DFT results

Q: What does r²SCAN give for MnNi<sub>3</sub>Ga (010) (space group C2/c, no. 15)?
A: The specific surface energy is 2.03 J/m^2.

Q: What does r²SCAN give for Zr<sub>5</sub>CrSb<sub>2</sub> (space group I4/mcm, no. 140)?
A: The max. atomic moment is 2.84 μB, the saturation magnetisation μ_0M_s is 0.00 T, the magnitude of the spin polarisation P at the Fermi energy is 0.00 % and the energy of the lowest non-ferromagnetic order relative to the ferromagnetic state is -79 meV per magnetic atom.

Q: What does r²SCAN give for mullite-type Bi<sub>2</sub>Al<sub>4</sub>O<sub>9</sub>?
A: The ρ is 6.21 g/cc, the decomposition energy ΔE<sub>d</sub> (compound minus competing phases) is -27 meV atom⁻¹ and the E<sub>coh</sub> per atom is 5.63 eV atom⁻¹.
Measurements on it find a density of 6.12 g/cm³.

Task: estimate the r2SCAN+U result for GeMoO<sub>2</sub> (space group P2/c, no. 13).
Answer: max. atomic moment 1.68 μB, saturation magnetisation μ_0M_s 0.00 T, magnitude of the spin polarisation P at the Fermi energy 0.00 % and energy of the lowest non-ferromagnetic order relative to the ferromagnetic state -146 meV per magnetic atom

Task: estimate the r²SCAN result for NiGaSn (100) (space group F-43m, no. 216) (spin-unpolarized).
Answer: work function Φ 4.34 eV

Q: What does r²SCAN give for Fe<sub>3</sub>Co<sub>4</sub>Ge (113) (space group P4/mmm, no. 123)?
A: The specific surface energy is 2.45 J/m^2.

Task: estimate the r²SCAN result for MnNi2 (space group Cmmm).
Answer: formation energy per atom -0.19 eV atom⁻¹

Task: estimate the r²SCAN result for perovskite NaOsO<sub>3</sub>.
Answer: max. atomic moment 1.06 μB, saturation magnetisation μ_0M_s 0.00 T and energy of the lowest non-ferromagnetic order relative to the ferromagnetic state -210 meV per magnetic atom
When it is measured, the ordered moment is 1 μB (for Os, by neutrons and x-rays).